First-principles data

r2SCAN predicts that In_Si in lonsdaleite Si (substituted fraction x = 1/36) has a lattice constant a of 3.841 Å, a lattice constant c of 6.392 Å, a mean distance from the doped site to its 4 nearest neighbours of 2.534 Å and a change in volume per atom of 1.523 %.

vdW-DF-C09 predicts that tetragonal GeZrO₄ (No. 125) (remark: doubtful: it includes the strain energy of another functional's geometry) has an energy of formation of -2.76 eV per atom.

PBE gives an orthorhombic Ga₂BAs₃(100) slab (No. 44) (3.8 Å thick layer) an ionization potential of 5.19 eV.

r2SCAN+D3(BJ) predicts that a 4H hexagonal Ag(0001) slab (11.7 Å thick layer) has a computed band gap of 0.00 eV. As measured, bulk Ag (Fm-3m) has a band gap of 0 eV (a metal, no gap).